Computed values

[HSE06@PBE] InGa4AlN6 [Cm, #8], -1% uniaxial strain parallel to [100]: computed electronic band gap = 3.0 eV
[GGA-PBE] PbPtAs2 [R3m, #160], at 4 gigapascals: mean density of states in a window of roughly ±0.2 eV centred on EF = 0.450 states/eV per atom, average vF = 6.043 10⁵ m/s
[optB88-vdW] Heusler TaRu2Al [Fm-3m, #225]: cell volume per atom = 15 Å³ per atom
[GGA-PBE] Fe2PtNi [Pmm2, #25]: magnetic moment = 1.6 μ_B/atom
[rev-vdW-DF2] 3R graphite (C), (0001) in-plane biaxial strain of +1.5%, no out-of-plane cell relaxation: mean NN distance = 1.445 Å, minimum first-shell distance around C = 1.445 Å, maximum distance from C to its first-shell neighbors = 1.445 Å
[AM05] NaSbSeTe [P3m1]: computed electronic band gap = 0.5 eV
[GGA-PBEsol] CdSO3 [P2_1/m, #11]: cell volume per atom = 13 Å³ per atom
[HSE06] Sb2S3, isolated sheet, biaxial strain ε∥ = +1%: IP = 6.2 eV
[GGA-PBEsol] TlCu3O2 [R-3m, #166] (remark: without LO-TO splitting): maximum zone-center phonon frequency (no LO-TO splitting) = 638 cm-1
[PBE+D3(BJ)] SbVSe4 [P-6m2, #187], (11-20) in-plane biaxial strain of +3%: magnetic moment = 0.2 μ_B/atom
[GGA-PBE] HfNbN2 [P3m1, #156]: mean density of states in a window of roughly ±0.2 eV centred on EF = 0.695 states/eV per atom, average vF = 2.739 10⁵ m/s
[GGA-PBE] K2AgInCl6 [Fm-3m]: ρ_calc = 2.951 g/cm³, mean NN distance = 2.797 Å, a = 10.49 Å, mean In-site bond distance (CN = 6) = 2.550 Å
[r²SCAN] YLuO3 [P3m1, #156], +0.8% uniaxial strain parallel to [0001]: cell volume per atom = 13 Å³ per atom
[SevenNet-l3i5 (machine-learned potential)] ordered Sn0.5Si0.5O2 [C2, #5], (100) in-plane biaxial strain of +3%: strain-induced change in total energy = 5.356 meV per atom, direction-averaged in-plane stress σip (positive for tension) = 1.495 GPa
[RPBE] VFe5Sn2Ge2 [Cm] (remark: doubtful: it includes the strain energy of another functional's geometry): formation energy per atom = 0.0 eV atom⁻¹
[r²SCAN] Co2Cu2Al [Imm2, #44], -1.5% uniaxial strain parallel to [100]: mean density of states in a window of roughly ±0.2 eV centred on EF = 0.538 states/eV per atom, spin polarisation of the electronic states near the Fermi level = -47.18 %, maximum local spin moment = 1.796 μ_B
[WC] K2S3 [Cmc2_1, #36], (001) in-plane biaxial strain of +1.5%: cell volume per atom = 27 Å³ per atom; vs expt.: unstrained K2S3 (Cmc21): volume 27.08 Å³/atom (diffraction)
[vdW-DF-cx] LaIn3 [Pm-3m]: bulk modulus = 58 GPa
[PBE+D3(BJ)] InVP2Br2 [P-6m2, #187], -1% uniaxial strain parallel to [1-100]: a = 3.644 Å, c lattice constant = 11.76 Å, ρ_calc = 4.720 g/cm³, mean NN distance = 2.599 Å, minimum first-shell distance around V = 2.386 Å, maximum distance from V to its first-shell neighbors = 2.392 Å
[SevenNet-0 (machine-learned potential)] Mn2PI [Cm] (remark: doubtful: it relaxed to a cell whose proportions differ from the given one's by over 8%): formation energy per atom = -0.1 eV atom⁻¹
[PET-OMat-S (machine-learned potential)] Co3NiPt4 [Im-3m, #229]: formation energy per atom = 0.1 eV atom⁻¹
[CHGNet 0.3.0 (machine-learned potential)] wolframite NiWO4, +2.4% uniaxial strain parallel to [100]: strain-induced change in total energy = 1.958 meV per atom, longitudinal stress in uniaxial tension (+) or compression (−) = 2.348 GPa
[GGA-PBE] GeSi2C3 [P3m1, #156]: computed direct band gap = 3.256 eV
[PET-MAD-S 1.6 (machine-learned potential)] SnCd2F6 [Cmcm, #63]: G_VRH = 27.36 GPa, polycrystalline Young's modulus (Hill) = 75.09 GPa, highest Gamma-point phonon wavenumber of the calculated cell = 369.1 cm-1, ΔE relative to the I4/mmm configuration = -1.497 meV per atom, Poisson's ratio νH in the Hill approximation = 0.372, longitudinal sound speed in the polycrystalline material = 4.720 km s⁻¹